{"formula": "HgZn3Se2Te2", "sg": "Pmm2", "xc": "GGA-PBEsol", "lattice constant a [Å]": 4.211, "lattice constant b [Å]": 4.231, "lattice constant c [Å]": 11.97, "density [g/cm³]": 6.306, "mean distance to the nearest neighbour [Å]": 2.538, "shortest distance from Zn to its first shell of neighbours [Å]": 2.478}
{"formula": "Ge1 In2 Na2 S6", "sg": "Cc", "case": "+2.25% uniaxial deformation along [100]", "xc": "GGA-PBE", "lattice constant a [Å]": 12.54, "lattice constant b [Å]": 7.931, "lattice constant c [Å]": 12.51, "density [g/cm³]": 3.049, "mean distance to the nearest neighbour [Å]": 2.431, "shortest distance from Na to its first shell of neighbours [Å]": 2.793, "measured": "Ge1 In2 Na2 S6 (Cc): a = 12.165, b = 7.821, c = 12.236 Å (single crystal, 293 K, single-crystal X-ray diffraction, on the paper's own axes); unstrained Ge1 In2 Na2 S6 (monoclinic, Cc): density 3.256 g/cm³ (from X-ray cell)"}
{"formula": "Co1 Ge2 Pd3 Si2", "sg": "Pm", "xc": "r²SCAN", "lattice constant a [Å]": 5.619, "lattice constant b [Å]": 3.392, "lattice constant c [Å]": 6.119, "density [g/cm³]": 8.252, "mean distance to the nearest neighbour [Å]": 2.396, "β of the conventional cell [°]": 90.52}
{"formula": "F14 Fe3 Sr4", "sg": "P-62m", "xc": "PBE+U", "lattice constant a [Å]": 6.972, "lattice constant c [Å]": 7.227}